r2SCAN meta-GGA gives orthorhombic Mn<sub>2</sub>Fe<sub>3</sub>Ni<sub>3</sub> (No. 25) a largest local moment of 3.72 μB, a saturation magnetization of 2.28 T, a magnitude of the spin polarization at the Fermi level of 50 % and an energetic preference for ferromagnetism over the lowest-lying alternative ordering of 34 meV per magnetic atom. r2SCAN meta-GGA predicts that monoclinic CaVO(AsO<sub>4</sub>) (No. 4) (remark: the magnetic order is undecided) has a largest local moment of 1.50 μB, a saturation magnetization of 0.24 T and an energetic preference for ferromagnetism over the lowest-lying alternative ordering of 0.0 meV per magnetic atom. r2SCAN+rVV10 gives orthorhombic CuCdMnPtO<sub>6</sub> (No. 47) (remark: the magnetic order is undecided) a largest local moment of 2.54 μB and a saturation magnetization of 0.22 T. Experimentally, FeNi2 (alloy, Fm-3m) has a saturation moment per atom of 1.444 μB (2 K, SQUID). r2SCAN meta-GGA gives FeNi2 (Pnma) a largest local moment of 3.12 μB, a saturation magnetization of 1.59 T, a magnitude of the spin polarization at the Fermi level of 51 % and an energetic preference for ferromagnetism over the lowest-lying alternative ordering of 92 meV per magnetic atom. r2SCAN meta-GGA predicts that hexagonal Zr<sub>5</sub>Sb<sub>3</sub> (No. 193) (remark: the magnetic order is undecided) has a largest local moment of 0.22 μB, a saturation magnetization of 0.09 T, a magnitude of the spin polarization at the Fermi level of 23 % and an energetic preference for ferromagnetism over the lowest-lying alternative ordering of 2 meV per magnetic atom. Measurements on ZnFe2O4 (Fd-3m) find an ordered moment of 4 μB (for Fe, 4.2 K). Measurements on ZnFe2O4 (spinel, Fd-3m) find a saturation magnetisation of 0.197 T (film, nanostructure, sputtered, annealed 400 C in air, nanocrystalline, cation-disordered, field in plane). r2SCAN+U gives spinel zinc iron oxide a largest local moment of 4.01 μB, a saturation magnetization of 0.00 T and an energetic preference for ferromagnetism over the lowest-lying alternative ordering of -6 meV per magnetic atom. r2SCAN meta-GGA predicts that cubic LiY<sub>3</sub>C (No. 221) has a largest local moment of 0.11 μB, a saturation magnetization of 0.00 T and a magnitude of the spin polarization at the Fermi level of 0.00 %. r2SCAN meta-GGA gives orthorhombic TiRuO<sub>4</sub> (No. 65) a largest local moment of 1.04 μB, a saturation magnetization of 0.00 T, a magnitude of the spin polarization at the Fermi level of 0.00 % and an energetic preference for ferromagnetism over the lowest-lying alternative ordering of -91 meV per magnetic atom.